Computed values

CsRbPdH4 in Pmmm was studied in N12, where its K0 equals 13 GPa.

Within LDA, Rh2In3 in P-3m1 is found to have a lowest Γ-point phonon frequency excluding acoustic modes (imaginary reported as negative) of 108.6 1/cm.

LiBa2CuP2 in P-6m2 was studied in PBEsol (remark: without LO-TO splitting), where its maximum zone-center phonon frequency (no LO-TO splitting) equals 428 1/cm.

LiLa2AuO2Se2 in P-4m2 (+2.4% biaxial strain in the (001) plane, other dimensions held) was studied in vdW-DF-C09, where its calculated Eg (direct) equals 1.238 eV.

Within LDA, Pt3TeSSe4 in Cm (remark: doubtful: it includes the strain energy of another functional's geometry) is found to have a Pt3S2Se4–Pt3Te2Se4 mixing energy (Cm endmembers as reference) of 11.82 meV/atom.

Zn5Se3STe in Cm (+1% biaxial strain in the (001) plane) was studied in GW (G₀W₀@HSE06), where its calculated bandgap equals 2.6 eV.

MgGdPtGe2 in I-4m2 was studied in r²SCAN, where its lowest Γ-point phonon frequency excluding acoustic modes (imaginary reported as negative) equals 73.16 1/cm.

alpha-Sb2Te3 (+1.2% shear strain between [1-100] and [11-20]) was studied in r2SCAN+D3(BJ), where its lowest Γ-point phonon frequency excluding acoustic modes (imaginary reported as negative) equals 47.31 1/cm.

Within PBEsol, W3Mo in P4/nmm is found to have a basal-plane resistivity due to electron-phonon scattering at room temperature of 5.553 μΩ-cm, a phonon-limited resistivity along the c axis at room temperature of 6.185 μΩ-cm, a λ of 0.300 and a mean free path le of conduction electrons at room temperature of 15.71 nm.

BaNiGa2 in R-3m (on the lattice of BaIrGa2) was studied in HSE12s, where its calculated bandgap equals 0.0 eV.

Within PBEsol, Ba3SrHf4O12 in Amm2 (+1.2% biaxial strain in the (001) plane) is found to have a lattice parameter along the a axis of 8.349 angstrom, a unit cell dimension b of 8.352 angstrom, a unit cell dimension c of 8.256 angstrom, a mass density of 8.108 g/cm3, a mean nearest-neighbor separation of 2.221 angstrom and a minimum distance from O to its nearest neighbors of 2.064 angstrom.

In experiments on PdCu (Pm-3m), the band gap is 0 eV (metallic, no gap). Within HSE06, PdCu in R-3m is found to have a calculated bandgap of 0.0 eV.

HfNbCSn in P-6m2 was studied in PET-MAD-S 1.6 (machine-learned potential), where its lowest Γ-point phonon frequency excluding acoustic modes (imaginary reported as negative) equals 59.41 1/cm.

Within PBEsol, TaAlAg4 in F-43m is found to have a lowest Γ-point phonon frequency excluding acoustic modes (imaginary reported as negative) of -71.02 1/cm.

Within BEEF-vdW, Ti4C2GeZn in P-6m2 (on the lattice of Ti4C2GeSn) is found to have a N(E) within ~0.2 eV of EF of 0.537 states/eV per atom.

Ni3CuAl2 in P4/mmm was studied in MACE-MPA-0 (machine-learned potential), where its E_f equals -0.5 eV/atom.

Within LDA, V3W2 in R-3m is found to have a N(E) within ~0.2 eV of EF of 0.976 states/eV per atom.

ZrTiSn in P4/nmm was studied in optB88-vdW, where its calculated bandgap equals 0.0 eV.

As measured, CaSeO4 (phase not stated) has a formation enthalpy of -265.25 kcal/mol (298 K). CaSeO4 in I41/amd was studied in mBEEF, where its E_f equals -1.9 eV/atom.

Within HSE12, PdIr7Si4 in I-42m is found to have a calculated bandgap of 0.0 eV.

In experiments on LaN (Fm-3m), the volume is 18.50 Å³/atom (diffraction). LaN in P63/mmc was studied in revPBE0, where its average volume per atom equals 21 Å³/atom.

Within HSE06, Mg2SeTe in P3m1 (at 4.5 GPa) is found to have an average volume per atom of 27 Å³/atom.

MgCd2AsClI2 in Pm (on the lattice of MgZn2AsClI2) was studied in PBEsol, where its lowest Γ-point phonon frequency excluding acoustic modes (imaginary reported as negative) equals 10.75 1/cm.

Within AM05, ZrGe in Fm-3m is found to have an average volume per atom of 20 Å³/atom.